Calculated properties

* Sr2PdZnN in P4/mmm: DFT-LDA atomic volume 20 Å³/atom
* ordered Sn0.5Ge0.4Si0.1 in Imm2, P = 4 GPa: SG4 DOS within ~0.2 eV of E_F 0.085 states/eV per atom
* LuInW2O8 in P-3m1: DFT (r2SCAN) (remark: doubtful) m_e* 1.29 m₀
* ordered Ti0.5Zr0.5TaN2 in Pmm2: DFT (PBEsol) (remark: without LO-TO splitting) highest Γ-point phonon frequency 693 cm^-1
* tetradymite-type Te2Bi2Se in R-3m: SCAN theoretical band gap 0.3 eV; vs experiment: band gap = 0.29 eV (maximum of Bi2Te3-Bi2Se3 solid solutions, near this composition)
* V4MoC4 in I4/m: DFT (r2SCAN) density 6.410 g/cm³, nearest-neighbor distance averaged over all atoms 1.985 Å, lattice parameter a 6.604 Å, unit-cell parameter c 4.131 Å, average nearest-neighbor distance at the 5-coordinate V site 2.052 Å
* orthorhombic palladium monosilicide, (001) biaxial strain, ε = -3%: DFT (PBEsol) DOS within ~0.2 eV of E_F 0.287 states/eV per atom, total energy per atom referenced to zero strain 19.47 meV per atom, average in-plane normal stress (+ tensile, − compressive) -7.204 GPa
* ordered SrMgSi0.5Ge0.5 in P4mm: PET-MAD-S 1.6 (machine-learned potential) (remark: without LO-TO splitting) highest Γ-point phonon frequency 296 cm^-1
* Sr2Ir3Au in R-3m: hybrid DFT (HSE06) (remark: doubtful: it includes the strain energy of another functional's geometry) E_f -0.3 eV atom⁻¹
* Li7O2Cl3 in I4/mmm, on the lattice of Li7O2Br3: DFT (r2SCAN) (remark: without LO-TO splitting) highest Γ-point phonon frequency 583 cm^-1
* CsZnP in P63/mmc: DD-RSH-CAM theoretical band gap 1.4 eV
* ordered InP0.5As0.5 in R3m, (0001) biaxial strain, ε = +1%: GFN1-xTB (tight binding) (remark: without LO-TO splitting) highest Γ-point phonon frequency 337 cm^-1
* Ni2PdSn in P63/mmc: DFT-LDA DOS within ~0.2 eV of E_F 0.626 states/eV per atom
* CsLuInF7 in Amm2: DFT (PBEsol) Voigt–Reuss–Hill shear modulus 33.71 GPa, VRH-averaged elastic modulus E 87.49 GPa, Voigt-Reuss-Hill Poisson ratio ν_VRH 0.298, longitudinal wave velocity of the polycrystalline aggregate 4.545 km s⁻¹, transverse sound velocity v_t of the polycrystalline aggregate 2.439 km s⁻¹
* V2GaC in R3m, at the lattice parameters of Ta2GaC: r2SCAN+SOC DOS within ~0.2 eV of E_F 0.692 states/eV per atom, mean Fermi velocity ⟨v_F⟩ 2.537 10⁵ m/s
* HfPd2 in Fddd: hybrid DFT (HSE06) DOS within ~0.2 eV of E_F 0.169 states/eV per atom
* CaMg3H4P4 in P2: DFT (r2SCAN) (remark: doubtful: it relaxed to a cell whose proportions differ from the given one's by over 8%) transverse sound velocity v_t of the polycrystalline aggregate 2.699 km s⁻¹, elastic Debye temperature θ_D 341.7 K
* ε-iron, under +2.25% shear between [0001] and [1-100]: MEAM (force field) (remark: without LO-TO splitting) highest Γ-point phonon frequency 258 cm^-1
* Cs2LiCdF6 in I4/mmm: DFT (r2SCAN) atomic volume 16 Å³/atom
* Au2ZnSiS2Se2 in C2: DFT (PBEsol) theoretical min. direct gap 0.793 eV
* MgCo in P4/mmm: DFT (PBEsol) atomic volume 14 Å³/atom; vs experiment: MgCo (Fd-3m): volume = 15.57 Å³/atom (diffraction)
* ordered ZnGeP1.5Sb0.5 in C2, at the lattice parameters of Zn2Ge2P3As: hybrid DFT (HSE06) theoretical min. direct gap 1.467 eV
* MgCdSi2Sb3As in P1: DFT (r2SCAN) hole effective mass m_h* harmonically averaged over directions 0.174 m₀, max. Γ phonon freq. (computed cell) 355.4 cm^-1, energy of mixing ΔE_mix (reference states: MgCdSi2As4 and MgCdSi2Sb4, both in space group I-4) 12.25 meV per atom
* Y2SSe2 in Immm, +3% biaxial strain parallel to (100), zero out-of-plane strain: WC theoretical band gap 1.0 eV
* V6PtAl in Pm-3: DFT (PBEsol) (remark: without LO-TO splitting) highest Γ-point phonon frequency 363 cm^-1
* wurtzite cadmium telluride in P63mc, under +4.5% shear between [11-20] and [1-100]: AM05 theoretical min. direct gap 0.610 eV; vs experiment: CdTe (P63mc): band gap = 1.47 eV (film, UV-Vis absorption)
* S (sulfur) in Cmcm: HSE06+D3 longest S bond length in the first coordination shell 1.862 Å
* Hg2Zn4S3Se3 in P3m1, uniaxial strain ε = +1% along [0001]: DFT-LDA atomic volume 22 Å³/atom
* ordered Sn0.25Si0.75 in P-6m2, uniaxial strain ε = -0.5% along [0001]: mBEEF atomic volume 23 Å³/atom
* ScHfSbO6 in P312: DFT (r2SCAN) total (electronic + ionic) dielectric constant 19
* 3R-tantalum disulfide, (0001) biaxial strain, ε = -2%: HSE06+D3(BJ) min. optical phonon freq. at Γ (imag. as negative) 255.7 cm^-1
* ScGaAl2N4 in Pm, -1.5% biaxial strain in the (100) plane, other dimensions held: hybrid DFT (HSE06) theoretical band gap 4.6 eV